| Formula | Space group | Case | Method | V/N [Å³/atom] | measured |
|---|---|---|---|---|---|
| tetragonal Mg1 O2 Zn1 | No. 123 | +3% uniaxial deformation along [110] | PBEsol | 10 | - |
| cubic Co1 O6 Sr2 W1 | No. 225 | P = 2 GPa | PBE | 12 | Co1 O6 Sr2 W1 (P21/c) at ambient pressure: volume = 12.39 Å³/atom (diffraction) |
| hexagonal Ag3 La1 Si2 | No. 191 | - | PBE | 20 | - |
| Ta6O | C2/m | -3% biaxial strain in the (001) plane | PBEsol | 16 | - |
| wolframite-type ScTaO4 | No. 13 | -1.5% uniaxial deformation along [001] | r2SCAN | 12 | - |
| Cd4HgSe5 | P3m1 | +2.4% biaxial strain in the (0001) plane | CHGNet 0.3.0 (machine-learned potential) | 31 | - |
| tetragonal Fe2 Mn1 Ni3 | No. 123 | - | PBE | 11 | - |
| trigonal Fe1 Mn1 Ni1 | No. 156 | -0.75% uniaxial deformation along [0001] | PET-OMat-S (machine-learned potential) | 11 | - |
| rhombohedral Al1 In3 N1 Sb3 | No. 160 | - | PBEsol | 27 | - |
| orthorhombic Cu1 S1 Sc1 Te1 | No. 25 | -1% uniaxial deformation along [001] | PBEsol | 21 | - |
| FeCo2Ni4Au | Pmm2 | - | EAM (force field) | 12 | - |
| hexagonal Ni1 Si1 Ti1 | No. 189 | - | RPBE | 14 | Ni1 Si1 Ti1 (Pnma): volume = 13.19 Å³/atom (diffraction) |